Simulation summary

Within PBEsol, Be2Si (Fm-3m) (-1% biaxial strain in the (001) plane) is found to have a theoretical band gap of 0.00 eV.
Within HSE06@PBE, Al₂BiLaO₆ (R32) is found to have a theoretical band gap of 3.89 eV.
Within PBE, O₆PbRu₂Sr (Fm-3m) is found to have a theoretical band gap of 0.00 eV.
Mo₂NiSi₄Ti (Pm) (ε_[100] = -1%, uniaxial) was studied in r2SCAN+rVV10, where its theoretical band gap equals 0.00 eV.
Within HSE06, BGa₂N₄Y (P3m1) is found to have a theoretical band gap of 2.63 eV.
When SiC (P63mc) is measured, the band gap is 3.3 eV (4H). Within GW (G0W0@PBE), 4H-silicon carbide is found to have a theoretical band gap of 3.06 eV.
As measured, unstrained GaAs0.5Sb0.5 (alloy, F-43m) has a band gap of 0.81 eV. CuPt-ordered AsGa₂Sb (R3m) (-2.25% biaxial strain parallel to (0001)) was studied in r2SCAN+D3(BJ), where its theoretical band gap equals 0.00 eV.
Within PBE, CoNi3GeSi3 (Pm) (+2% biaxial strain in the (001) plane, other dimensions held) is found to have a theoretical band gap of 0.00 eV.
As measured, unstrained SnTe (Fm-3m) has a band gap of 0.3 eV (0 K). Within LDA, rock-salt SnTe (Fm-3m) (-2% biaxial strain in the (110) plane) is found to have a theoretical band gap of 0.00 eV.
C₃Cr₂Nb₂Si (P3m1) (+1% biaxial strain parallel to (0001)) was studied in LDA, where its theoretical band gap equals 0.00 eV.
In the lab, unstrained Si3N4 (P31c) shows an optical gap of 5.6 eV (powder, diffuse reflectance edge). Within HSE06@PBE, α-silicon nitride (P31c) (ε_[0001] = -0.5%, uniaxial) is found to have a theoretical band gap of 6.07 eV.
NbPtS₄ (P2/m) (1 GPa) was studied in PBEsol, where its theoretical band gap equals 0.00 eV.